Within PBE, CuAu-ordered Ga2PAs (P-4m2) (+0.5% biaxial strain in the (001) plane) (remark: without LO-TO splitting) is found to have a maximum zone-center phonon frequency (no LO-TO splitting) of 329 cm^-1. Within PET-OMAD-S+D3(BJ) (machine-learned potential), Sn3SiS4Se4 (P-3m1, no. 164) (remark: without LO-TO splitting) is found to have a maximum zone-center phonon frequency (no LO-TO splitting) of 458 cm^-1. Within PBE, HfPbO4 (P-4m2) (on the lattice of HfZrO4) (remark: without LO-TO splitting) is found to have a maximum zone-center phonon frequency (no LO-TO splitting) of 657 cm^-1. Within PBEsol, CaCdZnSb2 (P3m1, no. 156) (-2% equibiaxial strain in (0001)) is found to have an energy difference ΔE with respect to the unstrained lattice of 7.300 meV atom⁻¹ and a half-trace of the in-plane stress tensor (compression negative) of -2.148 GPa. rock-salt CsF (Fm-3m, no. 225) was studied in PET-MAD-S 1.6 (machine-learned potential), where its V/N equals 27.2 Å3/atom. Experimentally, it has a volume of 27.11 Å³/atom (diffraction). BTaSi2 (R3m, no. 160) (P = 8 GPa) was studied in r²SCAN, where its density of states N(E) averaged over approximately EF ± 0.2 eV equals 0.344 states/eV per atom and its ⟨vF⟩ equals 6.241 10⁵ m/s. ScBN2 (Pmm2, no. 25) was studied in r²SCAN+rVV10, where its density ρ equals 3.380 g/cm³, its average nearest-neighbor distance equals 1.612 angstrom, its a-axis length equals 2.767 angstrom, its cell length b equals 5.186 angstrom, its cell length c equals 5.737 angstrom and its mean distance between the scandium site and the 3 closest atoms equals 2.027 angstrom. GaAlBi2 (P3m1) was studied in PBEsol, where its V/N equals 31.8 Å3/atom. WVS4 (P-6m2) (+1% biaxial strain in the (0001) plane) was studied in PBE+D3(BJ), where its calculated band gap equals 0.00 eV. Within PBEsol, ZrTi3Si3Ge (Pm, no. 6) (-3% equibiaxial strain in (001)) (remark: doubtful) is found to have an energy difference ΔE with respect to the unstrained lattice of 23.95 meV atom⁻¹. CoIrSi2 (P4/mmm, no. 123) was studied in r²SCAN, where its density of states N(E) averaged over approximately EF ± 0.2 eV equals 0.659 states/eV per atom and its ⟨vF⟩ equals 3.637 10⁵ m/s. Within PBEsol, rock-salt CaSe (Fm-3m) is found to have a static k value of 12.0. Experimentally, it has a static permittivity of 7.8. HfTi3O8 (P-42m) was studied in r²SCAN, where its lowest Γ-point phonon frequency excluding acoustic modes (imaginary reported as negative) equals -169.4 cm^-1, its ε∞ (isotropic average) equals 6.407, its zero-frequency electronic refractive index (directional average) equals 2.531 and its birefringence (ne − no) equals -0.310. Within PBEsol, a sheet of CuInP2Se6 is found to have an a-axis length of 6.330 angstrom, an average nearest-neighbor distance of 2.305 angstrom, a thickness excluding van der Waals radii of 3.381 angstrom, a min. Se–1NN distance of 2.207 angstrom and a maximum distance from Se to its first-shell neighbors of 2.207 angstrom. Within PBE, PbRuO4 (Cmmm, no. 65) (P = 8 GPa) is found to have a calculated band gap of 0.00 eV. Within PBEsol, SbGa2AlP4 (P-4m2, no. 115) is found to have a formation energy from the elements of -0.13 eV per atom. YbO (Fm-3m) was studied in LDA, where its calculated band gap equals 0.00 eV. Experimentally, YbO (Fm-3m) has a band gap of 0.25 eV (film, optical absorption). Within PBE+D3(BJ), VPtSSe3 (P3m1) (-1.5% biaxial strain in the (0001) plane) is found to have a density of states N(E) averaged over approximately EF ± 0.2 eV of 0.431 states/eV per atom, a spin polarization near the Fermi level of 73.67 %, a largest single-site spin moment (m_max) of 1.333 μ_B, an energy difference ΔE with respect to the unstrained lattice of 3.928 meV atom⁻¹ and a half-trace of the in-plane stress tensor (compression negative) of -2.180 GPa. Within PBE+D3(BJ), H2Sb2ZrO6 (P-3m1) is found to have a hole effective mass (harmonic mean over directions) of 2.483 m_e. Within PBEsol, Cd2SbVAs4 (Pmm2) is found to have a lowest Γ-point phonon frequency excluding acoustic modes (imaginary reported as negative) of 26.86 cm^-1. NaCoGe2O6 (C222, no. 21) was studied in r²SCAN, where its magnetic moment per atom equals 0.00 Bohr magnetons per atom. Within PBEsol, PtAg (P-6m2, no. 187) (ε_[0001] = +1.5%, uniaxial) is found to have an average transverse strain of -0.357 %. TiCoCu2Al8 (P422, no. 89) was studied in SevenNet-0 (machine-learned potential), where its incompressibility equals 99 GPa. Within PBE, Zn5Ge (R32, no. 155) (ε_biax = +2.25% in the (0001) plane, all other strains zero) is found to have a density of states N(E) averaged over approximately EF ± 0.2 eV of 0.247 states/eV per atom and a half-trace of the in-plane stress tensor (compression negative) of 3.545 GPa.